Calculated properties

ScAg3As2O7N [Cm], far pair / HSE06 (remark: doubtful: the reference from which the result counts may be unsound) / pair interaction energy E_int (negative values indicate attraction) -0.429 eV
MnPdCo3Ni3 [Pm, monoclinic] / OFR2 (remark: doubtful: it includes the strain energy of another functional's geometry) / enthalpy of mixing ΔH_mix from the P-6m2 end members MnPdNi6 and MnPdCo6 6.621 meV atom⁻¹
Ga5AlN5P [Cm, monoclinic], C_N center (site 4 of 5), 20% C / HSE06 / calculated occupied-unoccupied gap 0.000 eV
HfZrCoAs(100) slab [P2_1/m, monoclinic], 9.9 Å film / HSE06 (remark: doubtful: it includes the strain energy of another functional's geometry) / surface energy γ 1.57 J/m²
AgCdAlTe3 [Cm, monoclinic], Co_Al center, 1 in 6 / SevenNet-l3i5 (machine-learned potential) / substitution energy 1.90 eV
Hf3Fe2Cu(110) slab [P4/mmm, tetragonal], 4.4 Å film / r²SCAN (remark: doubtful) / density of states within about 0.2 eV of the Fermi energy 0.770 states/eV per atom
Co2PtNi(100) slab [I4/mmm, tetragonal], 5.4 Å film / r²SCAN+rVV10 / E_vac − EF 4.90 eV
ZrTa2(10-10) slab [P6_3/mmc, hexagonal], 9.6 Å film / HSE06 (remark: doubtful: it includes the strain energy of another functional's geometry) / surface energy γ 2.02 J/m²
TiTaW14 [Cmmm, orthorhombic] / r²SCAN+SOC / density of states within about 0.4 eV of the Fermi energy 0.373 states/eV per atom
In3Ga3N5As [Cm, monoclinic], O_N center (site 4 of 5), 1 in 15 / HSE12s / density of states within about 0.4 eV of the Fermi energy 0.039 states/eV per atom
NaO3(100) slab [Imm2, orthorhombic], 9.3 Å film / r²SCAN (remark: doubtful: the cells may differ in a second way, such as a distortion that only some of them made, so their differences needn't come from the stated change) / surface energy γ 0.28 J/m²
HfZr2PtTe8 [P3m1, trigonal], Sb_Te center (site 3 of 8), 1 in 32 / HSE06+D3(BJ) / substitution energy 1.44 eV
HfSTe [P2/m, monoclinic], two-dimensional crystal, 1 layer / PBEsol / E_vac − EF 5.06 eV
BaSb3 [C2/m, monoclinic], P_Sb center (3-fold site), 1 in 24 / PBEsol / density of states within about 0.4 eV of the Fermi energy 0.245 states/eV per atom
CsKSeF6 [P312, trigonal], H_i^0 center, 27-atom cell / LDA / calculated widest band gap in the vicinity of the Fermi level 2.433 eV / calculated occupied-unoccupied gap 2.433 eV
CsNaPH [P3m1, trigonal], Ge_P center, 16.7% Ge / r²SCAN / lattice constant a 5.135 Å / unit-cell edge length c 4.964 Å / volumetric strain based on volume per atom 2.824 %
Hf2TiC2 [C2/m, monoclinic] / PBEsol / calculated band gap 0.00 eV
Li2VGeO5 [P4/nmm, tetragonal] / r²SCAN / lattice constant a 6.503 Å / unit-cell edge length c 4.512 Å [experiment: a = 6.519, c = 4.509 Å (single crystal, 298 K, single-crystal X-ray diffraction)]
NdTlS2(11-20) slab [R-3m, rhombohedral], 4.1 Å film / PBEsol / E_vac − E_CBM 4.18 eV
K2Mg2CuAgSe4 [P-1, triclinic] / PET-OMat-S (machine-learned potential) / isotropic shear modulus μ (Hill approximation) 6.86 GPa / Young's modulus (Voigt–Reuss–Hill average) 18.22 GPa / largest normal-mode wavenumber at the simulation cell's Brillouin-zone center 315.8 1/cm / Hill-averaged Poisson ratio 0.329 / longitudinal sound speed in the polycrystalline material 2.715 km/s / transverse wave speed cT in a polycrystalline solid 1.371 km/s
Rb2SrSn2Se4(010) slab [C2/m, monoclinic], 8.4 Å film / HSE06 / E_vac − E_CBM 2.49 eV
Al2NP(010) slab [Cm, monoclinic], 6.9 Å film / PBEsol / ionisation energy 5.50 eV
RhPt8Al2 [C2/m], (001) surface, 5.9 Å film / TM / density of states within about 0.2 eV of the Fermi energy 0.907 states/eV per atom
LaAuGa2 [R-3m, rhombohedral], V_La^0 center, 32-atom cell / PBEsol / density of states within about 0.4 eV of the Fermi energy 0.505 states/eV per atom
cubic perovskite MgTlF3, Zn_Tl center, 1 in 8 / r²SCAN / calculated widest band gap in the vicinity of the Fermi level 2.077 eV / calculated occupied-unoccupied gap 1.275 eV
Nb3Ru4In [R-3m, rhombohedral], vanadium atom occupying a Nb lattice site (8-fold site), 1 in 12 / r²SCAN / substitution energy -0.32 eV
LaTiNO2 [I212121], Cl substituting for O (5-fold site), 25% Cl / PBEsol (remark: doubtful: the moment doesn't fit the electron count, so bands are partly filled on this k-mesh) / total spin magnetic moment of the cell 0.787 Bohr magnetons / largest local spin magnetic moment μ_spin 0.333 Bohr magnetons
Hf3ZnO(110) slab [Cmcm, orthorhombic], 9.6 Å film / r²SCAN / density of states within about 0.2 eV of the Fermi energy 0.846 states/eV per atom
Sc3GaO [Pm-3m, cubic], S_O center, 1 in 7 / PBEsol / density of states within about 0.4 eV of the Fermi energy 0.634 states/eV per atom
In4Al2B2Sb5As3 [Imm2, orthorhombic] / MACE-MPA-0 (machine-learned potential) / formation energy per atom 0.10 eV/atom
SrIrZn2(11-20) slab [R-3m, rhombohedral], 10.7 Å film / r²SCAN+rVV10 / density of states within about 0.2 eV of the Fermi energy 0.530 states/eV per atom
Hf2WSi2 [P4/mbm] / rVV10 / density of states within about 0.2 eV of the Fermi energy 0.291 states/eV per atom